{"compound": "BaMoAsO6", "space_group": "P312", "method": "PBEsol+U", "largest spin moment on one atom [μB]": 0.894}
{"compound": "Ru3NbN4", "space_group": "Pm-3m", "method": "vdW-DF-cx", "remark": "doubtful", "largest spin moment on one atom [μB]": 0.000}
{"compound": "MgNiO2", "space_group": "I41/amd", "system": "+2% (001) biaxial strain", "method": "OFR2", "remark": "not the ground state", "largest spin moment on one atom [μB]": 1.619}
{"compound": "NiSnF6", "space_group": "R-3", "system": "uniaxially strained by -3% along [0001]", "method": "r2SCAN-L", "largest spin moment on one atom [μB]": 1.741, "energy relative to the unstrained cell [meV/atom]": 1.003, "uniaxial stress, positive in tension [GPa]": -1.755}
{"compound": "DyHBr2", "space_group": "P63/mmc", "method": "LDA+U", "largest spin moment on one atom [μB]": 4.828}
{"compound": "Mo3S4Se2", "space_group": "Cm", "system": "constrained to the Hf3S4Se2 lattice", "method": "r2SCAN+rVV10", "remark": "doubtful", "largest spin moment on one atom [μB]": 1.175}
{"compound": "Ba2RuInO6", "space_group": "Fm-3m", "system": "+1% biaxial strain in the (111) plane", "method": "r²SCAN", "remark": "not the ground state", "largest spin moment on one atom [μB]": 1.766, "energy relative to the unstrained cell [meV/atom]": 2.480, "mean in-plane stress, positive in tension [GPa]": 2.833}
{"compound": "Rb2V2Br3Cl3", "space_group": "Pm", "method": "r²SCAN", "remark": "not the ground state; doubtful: two programs disagree under PBEsol", "largest spin moment on one atom [μB]": 2.612, "energy of mixing from RbVBr3 and RbVCl3 in the P63/mmc structure [meV/atom]": -24.30}
{"compound": "La2VNiO6", "space_group": "R-3", "method": "HSE06", "remark": "not the ground state", "largest spin moment on one atom [μB]": 1.726}
{"compound": "LiOsF6", "space_group": "R-3", "method": "rVV10+U", "largest spin moment on one atom [μB]": 2.183}
{"compound": "FeTaO4", "space_group": "I-4m2", "system": "-3.6% (001) biaxial strain", "experimental value": "unstrained FeTaO4 (P42/mnm): ordered moment 2.96 μB (for Fe, 77 K)", "method": "r²SCAN", "remark": "doubtful: the result may have an error that comes from the set-up or the analysis", "largest spin moment on one atom [μB]": 3.902}
{"compound": "PrSF", "space_group": "P4/nmm", "method": "WC", "largest spin moment on one atom [μB]": 1.987}
{"compound": "AgCuAsO4", "space_group": "I-4", "system": "+3% shear strain between [100] and [001]", "method": "r2SCAN-L", "largest spin moment on one atom [μB]": 0.598}
{"compound": "MgCo5", "space_group": "P-62m", "system": "constrained to the MgRh5 lattice", "method": "HSEsol", "remark": "doubtful: a control may not isolate what it is meant to, or may not be quite as described", "largest spin moment on one atom [μB]": 2.179}
{"compound": "AcCuTeO6", "space_group": "P312", "method": "mBEEF", "largest spin moment on one atom [μB]": 0.978}
{"compound": "wolframite-type NiMoO4", "system": "-1% (001) biaxial strain", "experimental value": "unstrained NiMoO4 (C2/m): ordered moment 1.62 μB (for Ni, 1.5 K, neutron powder diffraction)", "method": "PBEsol", "remark": "not the ground state", "largest spin moment on one atom [μB]": 1.460, "energy relative to the unstrained cell [meV/atom]": 1.817, "mean in-plane stress, positive in tension [GPa]": -2.841}